Calculations on Zn2Na2O3 (space group P43212, tetragonal) (+2% (100) biaxial strain, out-of-plane dimension fixed) with DFT (LDA) yield an electron band mass of 0.23 m_0.
Calculations on CdSiN2 (space group R3m, rhombohedral) with DFT-PBEsol (remark: without LO-TO splitting) yield a highest phonon wavenumber at q = 0 (without LO–TO splitting) of 1064 cm^-1.
With BLYP, we obtain for δ-molybdenum mononitride (space group P63mc, hexagonal) ((0001)-plane biaxial strain: -1%) a D(E) averaged from about 0.4 eV below to about 0.4 eV above EF of 0.415 states/eV per atom.
Calculations on InI3O9 (space group P63, hexagonal) with HSE03 yield a calculated bandgap of 4.28 eV.
With rev-vdW-DF2, we obtain for Ga4Tl4SSe7 (space group Pm, monoclinic) ((001)-plane biaxial strain: +3%) an average volume per atom of 28.4 Å3/atom.
Calculations on Ag2BaSe2 (space group I4/mmm, tetragonal) ((001)-plane biaxial strain: +2%) with DFT (r2SCAN) yield a lowest zone-center optical phonon frequency (negative if imaginary) of 47.04 cm^-1.
With PBE+U, we obtain for V2CdAg2O7 (space group P-421m, tetragonal) a magnetization M of 0.00 μ_B/atom.
With PBE+U, we obtain for NiGd10Sb5 (space group I422, tetragonal) a unit cell dimension a of 12.06 Å and a length of lattice vector c of 6.137 Å.
With rev-vdW-DF2, we obtain for cubic perovskite MoBaO3 ((110)-plane biaxial strain: +1%) a strain-induced change in total energy of 2.419 meV/atom and a direction-averaged in-plane stress σip (positive for tension) of 3.163 GPa.
With DFT (LDA), we obtain for Co4Nb3Ti (space group P4/mmm, tetragonal) ((001)-plane biaxial strain: -1%) a magnetization M of 0.00 μ_B/atom.
Calculations on Mn2PCl (space group R-3m, rhombohedral) with PBE+U (remark: doubtful) yield an electron band mass of 1.21 m_0.
Calculations on Ti6IrAu (space group Pm-3) with DFT-PBE yield a D(E) averaged from about 0.2 eV below to about 0.2 eV above EF of 1.230 states/eV per atom.
Calculations on zirconium monosilicide (space group Pm-3m, cubic) with revPBE yield an average volume per atom of 18.7 Å3/atom. In experiments on ZrSi (Cmcm), the volume is 17.49 Å³/atom (diffraction).
Calculations on PbSn2Si5 (space group P-42m, tetragonal) (lattice fixed to that of Sn2GeSi5) with DFT (r2SCAN) yield a GH of 45.12 GPa, an E_VRH of 116.7 GPa, an elastic modulus C11 of 135.1 GPa, an elastic modulus C12 of 73.70 GPa and an elastic modulus C13 of 72.24 GPa.
With DFT (r2SCAN), we obtain for ordered Ge0.75Si0.25O2 (space group P2/m, monoclinic) ((100)-plane biaxial strain: +2%) an average volume per atom of 9.1 Å3/atom.
Calculations on MgZn2O3 (space group I-4m2) (+1% biaxial strain in the (100) plane) with DFT-PBEsol (remark: without LO-TO splitting) yield a highest phonon wavenumber at q = 0 (without LO–TO splitting) of 574 cm^-1.
With PBE+D3(BJ), we obtain for SnHg2SrO5 (space group P3m1, trigonal) (remark: doubtful) a D(E) averaged from about 0.2 eV below to about 0.2 eV above EF of 0.120 states/eV per atom.
Calculations on B6N5P (space group P-6m2, hexagonal) with DFT (r2SCAN) (remark: doubtful: the gap is so narrow that the bands may be crossed or inverted) yield a calculated bandgap of 0.10 eV.
With DFT-PBEsol, we obtain for BiCuPd2 (space group P-6m2, hexagonal) a theoretical density of 10.70 g cm⁻³, an avg. NN distance rNN of 2.633 Å, a unit cell dimension a of 3.998 Å, a length of lattice vector c of 5.443 Å and an average of the 6 shortest interatomic distances from the Bi site of 2.714 Å.
With DFT (LDA), we obtain for ordered PtGe0.5Si0.5 (space group Pmc21, orthorhombic) (remark: doubtful: it includes the strain energy of another functional's geometry) a formation energy per atom of -0.60 eV/atom.
With rev-vdW-DF2, we obtain for lead(II) sulfide (space group P63/mmc, hexagonal) (optimized from the NiAs prototype) a GH of 25.79 GPa, an E_VRH of 66.84 GPa, an energy relative to the rock-salt phase of 65.45 meV/atom, a Voigt-Reuss-Hill Poisson ratio ν_VRH of 0.296, a polycrystalline longitudinal sound velocity of 3.463 km s⁻¹ and a transverse sound velocity vt of the polycrystalline aggregate of 1.865 km s⁻¹. In the lab, PbS (Fm-3m) shows a Poisson's ratio of 0.267 (isotropic-solid value) and a transverse speed of sound of 1900 m/s (300 K, ultrasonic pulse-echo). In the lab, PbS (cubic, Fm-3m) shows a shear modulus of 33 GPa (293 K, polycrystal average from single-crystal data), a Young's modulus of 84 GPa (293 K, polycrystal average from single-crystal data) and a longitudinal speed of sound of 4.08 km/s (298 K).
With SevenNet-0 (machine-learned potential), we obtain for In3Rh (space group P42/mnm, tetragonal) a formation energy per atom of -0.32 eV/atom.
With optB88-vdW, we obtain for Ga6P5As (space group Cm) an average volume per atom of 21.8 Å3/atom.
Calculations on GeBi3GaTe7 (space group P3m1, trigonal) with DFT (r2SCAN) (remark: doubtful: it includes the strain energy of another functional's geometry) yield a formation energy per atom of -0.18 eV/atom.
With hybrid DFT (HSE06), we obtain for TiHfLaLiO6 (space group F-43m, cubic) a calculated smallest valence-to-conduction band gap at the same k-point of 3.859 eV.
With DFT-PBE, we obtain for Ni3Fe3Si2 (space group Pmmm, orthorhombic) ((100)-plane biaxial strain: -2%) a unit cell dimension a of 3.541 Å, a unit-cell parameter b of 3.567 Å, a length of lattice vector c of 6.971 Å, a theoretical density of 7.540 g cm⁻³, an avg. NN distance rNN of 2.470 Å and a shortest Fe–neighbor distance in the first coordination shell of 2.464 Å.
With DFT-PBE, we obtain for Mg2HgCo3O6 (space group P3m1) a theoretical density of 6.741 g cm⁻³, an avg. NN distance rNN of 2.071 Å, a unit cell dimension a of 2.970 Å, a length of lattice vector c of 16.84 Å and an average of the 6 shortest interatomic distances from the Hg site of 2.793 Å.
With HSE06@PBE, we obtain for diphosphorus trisulfide (space group P21/c, monoclinic) a calculated smallest valence-to-conduction band gap at the same k-point of 2.340 eV.
Calculations on ordered Ge0.25Si0.75 (space group R3m, rhombohedral) with HSE03 yield a calculated bandgap of 0.93 eV.
With DFT-PBE, we obtain for titanium orthosilicate (space group Cmmm, orthorhombic) (uniaxial ε_[100] = -2.25%, ε⊥ = 0) an avg. NN distance rNN of 1.817 Å, a shortest Ti–neighbor distance in the first coordination shell of 1.910 Å and a longest Ti bond length in the first coordination shell of 2.014 Å.
Calculations on a two-dimensional (2D) nanosheet of Zn2PBr (uniaxially strained by +0.75% along a shortest lattice vector) with HSE06@PBE (remark: doubtful) yield an ionization potential of 4.83 eV.
With DFT-PBEsol, we obtain for ZnHgMg2O4 (space group P4mm, tetragonal) a lowest zone-center optical phonon frequency (negative if imaginary) of 42.34 cm^-1.